compound & symmetry & method & volume [Å³ per atom] & observed \\
\hline
Fe3Co2Pt4Ni & Pmm2 & EAM (force field) & 12.5 & - \\
Y3Te2S2 & C2/m, no. 12 & PET-OMat-S (machine-learned potential) & 28.0 & - \\
YbFe2Ge2 & I4/mmm, no. 139 & SevenNet-l3i5 (machine-learned potential) & 16.2 & - \\
As2SSe2 & R-3m, no. 166 & rev-vdW-DF2 & 22.2 & - \\
Sc3C & R-3m, no. 166 & r2SCAN & 19.8 & - \\
Sr2NbN3 & C2/c & PBEsol & 17.3 & - \\
Ca2Cu4SiAs3 & P-4m2, no. 115 & PBEsol & 16.7 & - \\
Ti5Al & Cmmm, no. 65 & PET-OMat-S (machine-learned potential) & 17.0 & - \\
Ag2HgGeSe4 & I-42m & r2SCAN & 26.6 & - \\
Mn2CoO6 & P-31m, no. 162 & r2SCAN+D3(BJ) & 10.4 & - \\
Sc2C3N6 & C2/m, no. 12 & BLYP & 11.6 & - \\
Hf3Ni4Ge2Si2 & Immm, no. 71 & r2SCAN & 14.2 & - \\
Rb4Al3InGa2 & Imm2 & PBEsol & 31.3 & - \\
La2Cu3Ga6 & P-62m & PBEsol & 18.5 & - \\
La2PdN2 & I4/mmm, no. 139 & PBEsol & 17.3 & - \\
Hf2TiIr2PdZnIn2 & Amm2, no. 38 & PBEsol & 17.1 & - \\
CdHg6SeS6 & Imm2, no. 44 & PET-OMat-S+D3(BJ) (machine-learned potential) & 26.3 & - \\
ScCrW4 & Cm & PBEsol & 15.5 & - \\
HgZn2SSe2 & P1, no. 1 & Stillinger-Weber (force field) & 23.5 & - \\
Ti7AlO12 & P1, no. 1 & SevenNet-0 (machine-learned potential) & 10.1 & - \\
K2CdSnS4 & C2, no. 5 & PBEsol & 28.0 & - \\
CrMnCoSi & F-43m & MACE-MPA-0 (machine-learned potential) & 11.2 & - \\
InNbO4 & I41/a & BEEF-vdW & 12.1 & InNbO4 (P2/c): volume 11.96 Å³/atom (diffraction) \\
Ca2CdAsSb & Cmc21, no. 36 & SCAN+rVV10 & 27.5 & - \\
IrPtGe2Si2 & C2/m, no. 12 & PET-OMat-S (machine-learned potential) & 17.1 & - \\
Mg3Ir2ZnSi2 & Cm, no. 8 & PBEsol & 15.9 & - \\
VO & R-3m, no. 166 & r2SCAN & 8.7 & VO (Fm-3m): volume 8.57 Å³/atom (diffraction) \\
B2NP & Pmn21 & r2SCAN+D3(BJ)-ATM & 8.6 & - \\
SrZn2Al5 & Immm, no. 71 & r2SCAN+D4 & 18.9 & - \\
Ta2NbMo8 & C2/m, no. 12 & PBEsol & 15.9 & - \\
Ca2Ru2BC & P4mm, no. 99 & PBEsol & 19.3 & - \\
HfTa5Ag2 & P-4m2, no. 115 & r2SCAN & 18.1 & - \\